Simulation summary

Task: estimate the PBEsol+D3(BJ) result for SrMg2BiSb [Cmcm].
Answer: volume per atom 27.7 Å3/atom

Q: What does MACE-MPA-0 (machine-learned potential) give for BaRhGa₃ [No. 107]?
A: The formation energy is -0.51 eV atom⁻¹.

Q: What does r²SCAN give for RuAl₂ [No. 139]?
A: The DOS near EF (about ±0.4 eV) is 0.174 states/eV per atom.

Task: estimate the PBEsol result for Zr₂ReRh [No. 123].
Answer: DOS near EF (about ±0.2 eV) 0.294 states/eV per atom, G_Hill 79.32 GPa, Young's modulus (Voigt–Reuss–Hill average) 209.7 GPa, elastic stiffness constant C11 333.7 GPa, elastic stiffness constant C12 138.4 GPa and elastic stiffness constant C13 124.5 GPa

Q: What does HSE06 give for HgInGaTe₄ [No. 82]?
A: The volume per atom is 34.1 Å3/atom.

Task: estimate the HSE06 result for Pt5SiAs [P4/mmm].
Answer: DOS near EF (about ±0.2 eV) 0.370 states/eV per atom

Q: What does HSE06 give for ordered MgS₀.₅Te₀.₅ [No. 122] (P = 2 GPa)?
A: The volume per atom is 26.5 Å3/atom.

Task: estimate the r2SCAN+D3(BJ) result for Ba₂GaO₃Br [No. 129] (remark: without LO-TO splitting).
Answer: highest-frequency Γ mode without LO–TO splitting 611 1/cm

Q: What does r²SCAN give for ZnC₄H₄SeS₃ [No. 1]?
A: The volume per atom is 17.3 Å3/atom.

Task: estimate the HSE06 result for MgSc₂Se [No. 166].
Answer: formation energy -0.85 eV atom⁻¹

Q: What does DD-r2SCANH give for RbPbIrH6 [P3m1] (on the lattice of CsPbIrH6)?
A: The theoretical minimum direct band gap is 3.825 eV.

Q: What does r2SCAN+D4 give for CsK₃Au₂BiSb [No. 6] (remark: doubtful)?
A: The mean clamped-ion dielectric constant is 7.188 and the long-wavelength refractive index n∞ averaged over polarisation directions is 2.681.

Q: What does AM05 give for RuIrO4 [Cmmm]?
A: The DOS near EF (about ±0.2 eV) is 0.486 states/eV per atom.

Task: estimate the optB88-vdW result for ScGaAl2N4 [Pmm2].
Answer: volume per atom 11.9 Å3/atom

Task: estimate the PET-MAD-S 1.6 (machine-learned potential) result for LiTaN2 [I-42d].
Answer: elastic stiffness constant C44 56.23 GPa, Poisson's ratio νH in the Hill approximation 0.276, longitudinal sound speed in the polycrystalline material 4.519 km s⁻¹, transverse sound velocity vt of the polycrystalline aggregate 2.514 km s⁻¹ and θD from elastic constants 353.2 K

Q: What does PBEsol give for Hf2PbSiO8 [Cmm2] (remark: doubtful: two programs disagree under PBEsol)?
A: The static k value is 37.9.

Q: What does MS-PBEl give for Ag2Ga2TeS3 [C2] (remark: doubtful: it includes the strain energy of another functional's geometry)?
A: The enthalpy of mixing ΔH_mix from the I-42d end members AgGaS₂ and AgGaTe₂ is 27.33 meV atom⁻¹.

Q: What does r²SCAN give for RbVOCl₄ [No. 5]?
A: The incompressibility is 11 GPa.

Task: estimate the SG4 result for CrPt2 [Immm] (remark: not the ground state; doubtful).
Answer: DOS near EF (about ±0.2 eV) 0.857 states/eV per atom, average band velocity magnitude at EF 3.681 10⁵ m/s, G_Hill 155.0 GPa, Young's modulus (Voigt–Reuss–Hill average) 396.5 GPa, Poisson's ratio νH in the Hill approximation 0.279 and longitudinal sound speed in the polycrystalline material 5.318 km s⁻¹

Task: estimate the r²SCAN result for LaY2In [P4/mmm].
Answer: formation energy -0.32 eV atom⁻¹

Q: What does GW (G0W0@HSE06) give for Mg₃In₂O₆ [No. 160]?
A: The theoretical minimum direct band gap is 3.707 eV.

Task: estimate the PBEsol+DMFT result for Mg₂Rh [No. 140].
Answer: maximum long-time d-shell magnetic moment in the paramagnetic phase 0.005 μB, largest unscreened (instantaneous) d-shell local moment 0.887 μB and quasiparticle mass enhancement 1.040

Q: What does PBEsol give for NiSi [P4/nmm]?
A: The volume per atom is 11.3 Å3/atom.
Experimentally, NiSi (Pnma) has a volume of 12.09 Å³/atom (diffraction).

Task: estimate the LDA result for Sc₂Sn [No. 139].
Answer: volume per atom 21.4 Å3/atom

Task: estimate the LDA result for phi-AgIn₂ (ε_biax = -4.5% in the (110) plane) (remark: doubtful).
Answer: strain energy per atom 25.86 meV atom⁻¹

Task: estimate the PBEsol+D3(BJ) result for ZnSn [No. 187].
Answer: volume per atom 20.4 Å3/atom

Q: What does HSE06 give for Ba₂IrCu [No. 160] (ε_biax = +0.75% in the (0001) plane)?
A: The volume per atom is 36.2 Å3/atom.

Q: What does r2SCAN+D3(BJ) give for InH3 [Immm] (remark: doubtful)?
A: The c-axis length is 8.251 Å.

Task: estimate the SG4 result for Ag₂HgGeSe₂Te₂ [No. 42] (+3% axial strain in the [100] direction).
Answer: strain energy per atom 2.243 meV atom⁻¹ and σ (uniaxial, tension positive) 0.830 GPa

Q: What does r2SCAN+D4 give for Rb₂Ca₂SbBi [No. 99] (-1.5% axial strain in the [100] direction) (remark: without LO-TO splitting)?
A: The highest-frequency Γ mode without LO–TO splitting is 200 1/cm.

Task: estimate the PBEsol result for Cs₂BaSrCl₆ [No. 83] (remark: doubtful).
Answer: directional harmonic mean hole mass ⟨1/mh*⟩⁻¹ 1.684 mₑ

Task: estimate the revTPSS result for MoRu₂RhAl₂ [No. 99].
Answer: volume per atom 13.6 Å3/atom